Computed values

Task: estimate the rev-vdW-DF2 result for Ge2Ga2Te5 (P-3m1).
Answer: cell volume per atom 27.2 Å³ per atom

Task: estimate the PBEsol result for tetragonal Cs2AuAsI6 (P4/mmm) (in the unit cell of Cs2AuSbI6) (remark: doubtful).
Answer: DOS within ~0.2 eV of EF 0.317 states/eV per atom

Q: What does PBEsol give for NbTaMo2 (P4/mmm)?
A: The softest optical mode frequency at q = 0 (negative if unstable) is 119.9 cm-1.

Task: estimate the r2SCAN result for TlGaTeSe (Amm2) (remark: doubtful: it includes the strain energy of another functional's geometry).
Answer: ΔHf -0.55 eV/atom

Q: What does r2SCAN give for triclinic CuMnO2 (P-1)?
A: The lattice parameter a is 2.878 Å, the unit cell dimension b is 3.130 Å, the unit-cell edge length c is 5.887 Å, the density ρ is 5.446 g/cm^3, the avg. NN distance rNN is 1.855 Å and the distance from oxygen to the closest atom in its first coordination shell is 1.832 Å.
As measured, CuMnO2 (P-1) has a = 2.88 Å (2 K, neutron powder diffraction, on the paper's own axes). As measured, CuMnO2 (crednerite, C2/m) has a density of 5.46 g/cm³ (calculated from X-ray cell).

Q: What does SevenNet-l3i5 (machine-learned potential) give for trigonal Co4Rh3Al7 (P3m1)?
A: The ΔHf is -0.20 eV/atom.

Task: estimate the MACE-MPA-0 (machine-learned potential) result for rhombohedral Y2ScInN4 (R-3m).
Answer: stiffness matrix element C44 90.95 GPa

Task: estimate the PET-MAD-S 1.6 (machine-learned potential) result for PdMoS4 (Imma).
Answer: GH 20.28 GPa, Young's modulus (Voigt–Reuss–Hill average) 53.09 GPa, Hill-averaged Poisson ratio 0.309, polycrystalline longitudinal sound velocity 3.927 km/s, polycrystalline shear wave velocity 2.065 km/s and Debye temperature from elastic constants 256.6 K

Task: estimate the PBE result for rhombohedral CrFe3Si4 (R3).
Answer: net magnetic moment μ 0.20 μB per atom

Q: What does PBE+D3(BJ) give for monoclinic VPtSe2Te2 (P2/m) (in the unit cell of TaPtSe2Te2)?
A: The net magnetic moment μ is 0.24 μB per atom.

Task: estimate the PBE result for MgRuSn4 (I4/mcm) (+2.4% biaxial strain in the (001) plane, other dimensions held).
Answer: ⟨σ∥⟩ (tension positive) 3.793 GPa

Q: What does PET-OMat-S (machine-learned potential) give for orthorhombic TlGaPAs (Pmm2)?
A: The cell volume per atom is 26.1 Å³ per atom.

Task: estimate the rSCAN result for tetragonal Y2CuO4 (I4/mmm) (in the unit cell of Pr2CuO4) (remark: doubtful).
Answer: DOS within ~0.2 eV of EF 0.101 states/eV per atom

Q: What does PBEsol give for trigonal TiSiC2 (P3m1) (remark: doubtful)?
A: The harmonic average of the effective mass of holes over crystal directions is 1.296 m₀.

Q: What does MACE-MPA-0 (machine-learned potential) give for orthorhombic Ta10Ge5Si (Fmm2) ((001)-plane biaxial strain: +2.4%)?
A: The cell volume per atom is 16.9 Å³ per atom.

Q: What does PBE give for trigonal SrCaCu2Sb2 (P-3m1) (uniaxially strained by +2% along [0001], zero transverse strain) (remark: doubtful)?
A: The DOS within ~0.2 eV of EF is 0.084 states/eV per atom.

Task: estimate the LDA result for trigonal Sn2Hf2S7Se (P3m1).
Answer: CBM effective mass 0.42 m₀

Task: estimate the HSE06 result for orthorhombic W3MoS8 (Imm2).
Answer: calculated bandgap 1.37 eV
In experiments on Mo0.25W0.75S2 (alloy, P63/mmc), the optical gap is 1.9 eV (1 layer, reflectance contrast at room temperature).

Q: What does vdW-DF-C09 give for tetragonal K2TaNbO6 (P4mm) ((001)-plane biaxial strain: +1%)?
A: The E_strain is 3.358 meV atom⁻¹ and the ⟨σ∥⟩ (tension positive) is 4.243 GPa.

Q: What does PBE+D3(BJ) give for anti-Ruddlesden-Popper Ca4Sb2O (I4/mmm) ((001)-plane biaxial strain: +0.8%)?
A: The CBM effective mass is 0.20 m₀.

Q: What does revPBE give for monoclinic Pt2Ni2GeSi3 (Pm) (remark: doubtful: it includes the strain energy of another functional's geometry)?
A: The ΔHf is -0.47 eV/atom.

Q: What does r2SCAN+rVV10 give for monoclinic Pb2OF2 (C2/m)?
A: The d_avg (Pb site to first-shell neighbours) is 2.307 Å.

Q: What does MACE-MPA-0 (machine-learned potential) give for orthorhombic MnTe (Cmcm) (remark: doubtful: it relaxed to a cell whose proportions differ from the given one's by over 8%)?
A: The ΔHf is -0.14 eV/atom.
In the lab, MnTe (hexagonal, P63/mmc) shows a formation enthalpy of -109.2 kJ/mol (298 K).

Task: estimate the PBEsol result for orthorhombic PbHfO2S (Pmm2) (at a pressure of 8 GPa).
Answer: lattice parameter a 4.031 Å, unit cell dimension b 4.956 Å, unit-cell edge length c 4.031 Å, density ρ 9.273 g/cm^3, avg. NN distance rNN 2.274 Å and distance from oxygen to the closest atom in its first coordination shell 2.015 Å